Simulation summary

According to WC, RbFeTe2 in C2/c (+1.5% biaxial strain in the (100) plane) has a largest spin moment on one atom of 2.865 μB.
At the rVV10 level, Sn2SSe in Amm2 (at 1 GPa) shows a lattice constant a of 4.236 Å, a lattice constant b of 4.217 Å, a lattice constant c of 11.68 Å, a density of 5.545 g/cm³ and a mean distance to the nearest neighbour of 2.690 Å.
In the lab, InN (P63mc) shows a band gap of 0.67 eV (direct). According to rSCAN, B1 InN has a computed smallest direct gap of 1.329 eV.
According to GGA-PBEsol, Li2AuBi in Fm-3m has a density of states within about 0.2 eV of the Fermi level of 0.293 states/eV per atom and a mean Fermi velocity of 11.09 10⁵ m/s.
At the GGA-PBE level, CsCrP2Se7 in C2 (at 0.5 GPa) shows a longest distance from P to its first shell of neighbours of 2.325 Å and a change in volume of -4.774 %.
According to r²SCAN, NbW in Cmmm has a volume of 17 Å³ per atom.
According to GGA-PBEsol, B2 IrAl in Pm-3m has a volume of 13 Å³ per atom.
At the GGA-PBEsol level, AgCu2Sn in Pmn21 (+1% biaxial strain in the (001) plane) (remark: doubtful) shows an energy relative to the unstrained cell of 1.415 meV/atom.
At the GFN1-xTB (tight binding) level, zinc-blende GaP in F-43m shows an energy relative to the R-3m structure of -150.8 meV/atom.
At the r²SCAN level, PtCo5Si3 in Amm2 (remark: doubtful) shows a volume of 12 Å³ per atom.
At the GGA-PBE level, BaWO4 in I4_1/a (at 6 GPa) (remark: doubtful) shows a hole mass (harmonic mean over directions) of 2.766 m_e.
At the GGA-PBE level, MgSn3O4 in Cm shows a bulk modulus of 28 GPa.
At the GGA-PBE level, NaInO2 in R-3m (+1.6% biaxial strain in the (0001) plane) shows a static dielectric constant of 12.
According to TPSS, wurtzite CdSe in P63mc has a lowest optical phonon at the zone centre (negative if imaginary) of 35.04 cm⁻¹.
In experiments on BiAsO4 (I41/a), the volume is 12.58 Å³/atom (diffraction). At the GGA-PBE level, tetrarooseveltite (BiAsO4) shows a volume of 13 Å³ per atom.
According to HSE06@PBE, InGa2AlAs4 in Cm has a computed band gap of 1.1 eV.